## WV6N7 in R-3, neutral N vacancy (next to 6 V), 28-atom cell, from the pure elements
GGA-PBEsol results
formation energy: 1.31 eV

## CuGaSe2 in P4/mmm
r²SCAN results
volume: 18.3 Å³/atom
observed: CuGaSe2 (I-42d): volume = 21.76 Å³/atom (293 K, diffraction)

## WMoS3Se in R3m, As substituting for Se, under -1.5% of biaxial strain in the (0001) plane (on the ordered crystal's own axes), 1 in 4
LDA results
calculated widest gap near the Fermi level: 0.806 eV
calculated gap between filled and empty levels: 0.000 eV

## (111) alpha-iron surface, film 4.9 angstroms in thickness
GGA-PBE results
work function: 3.98 eV
observed: work function = 4.81 eV (bcc, single crystal, (111) face, photoemission)

## ordered Sn0.75Ge0.25O2 in #65, Ga-for-Sn substitution (Ga_Sn) (site 2 of 2), 1/6 substitution
GGA-PBEsol results
lattice constant a: 6.583 Å
lattice constant b: 6.608 Å
lattice constant c: 6.228 Å
mean distance from the doped site to its 6 nearest neighbours: 2.008 Å
change in volume per atom: -1.700 %

## CuZn2As2O8 in P-1, (001) surface, 18.8 Å film
PET-OMat-S+D3(BJ) (machine-learned potential) results
surface energy: 0.46 J/m2

## (11-20) alpha-germanium telluride surface, film 10.5 angstroms in thickness
PET-MAD-S 1.6 (machine-learned potential) results
surface energy: 0.42 J/m2

## pyrite-type palladium diselenide, P-for-Se substitution (P_Se), 1/16 substitution
BLYP results
density of states within about 0.4 eV of the Fermi level: 0.547 states/eV per atom

## Ge5C in #156
r²SCAN results
lattice constant a: 3.780 Å
lattice constant c: 9.320 Å
density: 5.402 g/cm³
mean distance to the nearest neighbour: 2.226 Å
shortest distance between two atoms: 1.991 Å

## ScInO3 in #12
GGA-PBE results
density: 5.308 g/cm³
mean distance to the nearest neighbour: 2.071 Å
lattice constant a: 11.99 Å
lattice constant b: 3.251 Å
lattice constant c: 6.946 Å
β of the conventional cell: 106.3 °

## BeBrCl in #46
PET-OMAD-S+D3(BJ) (machine-learned potential) results
volume: 22.8 Å³/atom

## Ge2BiSbS5 in #8
PET-OMat-S (machine-learned potential) results
remark: doubtful: the cell and its end members may not have kept one structure
energy of mixing from Ge2Bi2S5 and Ge2Sb2S5 in the Cm structure: 0.518 meV/atom

## (100) FeCoB2 surface in #31, film 4.5 angstroms in thickness
GGA-PBEsol results
net magnetic moment: 0.36 μB/atom

## Hf3CN2 in #11, neutral C interstitial (C_i), 24-site supercell
LAK results
density of states within about 0.4 eV of the Fermi level: 0.200 states/eV per atom

## (110) Li3Ag2 surface in #123, film 8.9 angstroms in thickness
PET-OMAD-S (machine-learned potential) results
surface energy: 0.63 J/m2

## SrMnO3 in P63/mmc
LDA+U results
remark: not the ground state
volume: 11.9 Å³/atom